DFT results

Within DFT (r2SCAN), tetragonal Al2 Ca3 O12 Sn2 Ti1 (I41/acd, No. 142) is found to have a bulk elastic modulus of 135 GPa.

Sn2BNSe2 (P21) (temperature: 300) was studied in r²SCAN+rVV10, where its vdW-corrected r2SCAN phonon thermal conductivity κ_ph in the direction of best heat conduction at room temperature equals 13.2 W/m·K, its r2SCAN-BTE orientationally averaged lattice thermal conductivity at room temperature in the isotopically pure limit equals 10.52 W/m·K, its four-phonon contribution to the total scattering rate of heat-carrying phonons at room temperature (BTE, r2SCAN) equals 11.3 % and its phonon MFP at 50% of cumulative κ_L at room temperature from the Boltzmann transport equation with r2SCAN equals 26.6 nm.

Within DFT (r2SCAN), orthorhombic Ga2 K3 N3 (Cmcm, No. 63) is found to have a density ρ of 2.66 g/cm^3, an energy above the convex hull of competing phases of 212 meV atom⁻¹, a cohesive energy of the solid of 2.98 eV atom⁻¹ and a density of states at the Fermi level of 0.09 per eV per atom.

tetragonal As5 Hg1 In4 (I-4, No. 82) was studied in DFT (r2SCAN), where its density ρ equals 6.05 g/cm^3, its energy above the convex hull of competing phases equals 80 meV atom⁻¹, its cohesive energy of the solid equals 2.67 eV atom⁻¹ and its density of states at the Fermi level equals 0.34 per eV per atom.

orthorhombic Cr1 Pd1 (Cmcm, No. 63) was studied in DFT (r2SCAN), where its magnetic moment equals 0.00 μB per atom.

Within r²SCAN+U, triclinic Co2V2O7 (cobalt pyrovanadate) (P-1, No. 2) is found to have a volume per atom of 12.1 A^3/atom. Experiment gives Co2V2O7 (P21/c) a volume of 11.71 Å³/atom (diffraction).

tetragonal Mg1 N3 Zr2 (I41/amd, No. 141) was studied in DFT (r2SCAN), where its reflectance difference between polarizations at 555 nm equals 8 points.

rhombohedral Al1 Ga1 O3 (R3c, No. 161) (temperature: 300) was studied in hybrid DFT (HSE06), where its c-axis κ_l at room temperature obtained by solving the BTE at the HSE06 level equals 18.71 W/m·K.

rhombohedral Al2 Co1 Ir1 Ru2 Ti2 (R3m, No. 160) was studied in DFT-PBEsol, where its bulk elastic modulus equals 232 GPa.

Within r²SCAN+rVV10, triclinic Bi2 Cu1 I7 (P1, No. 1) is found to have a calculated min. direct gap of 1.47 eV.

Ag2ZnSiTe4 (I-4) was studied in r²SCAN+rVV10, where its bulk elastic modulus equals 50 GPa.

Within DFT (r2SCAN), orthorhombic P1 Pb1 (Pmma, No. 51) is found to have a r.m.s. velocity on the Fermi surface of 11.26 10⁵ m/s, an ω_p (E ∥ a) of 6.10 eV, a plasma frequency along the b axis of 5.35 eV and a plasma energy along the c direction of 4.79 eV.

Lu2MgTiO6 (P21/c) was studied in MPB, on r²SCAN with the gap of HSE06, where its shortest anomalous-dispersion wavelength λ_min of a waveguide equals 589 nm.

InBr3 (P-3) was studied in DFT (r2SCAN), where its energy above the convex hull of competing phases equals 29 meV atom⁻¹.

Within DFT (r2SCAN), rhombohedral In2 Re7 Y3 (R-3m, No. 166) is found to have a density ρ of 13.08 g/cm^3, an energy above the convex hull of competing phases of 221 meV atom⁻¹, a cohesive energy of the solid of 5.88 eV atom⁻¹ and a density of states at the Fermi level of 0.62 per eV per atom.

the rhombohedral Au3 S3 Sb1 (13-41) surface (R3c, No. 161) was studied in r²SCAN+rVV10, where its surface formation energy equals 0.57 J/m^2.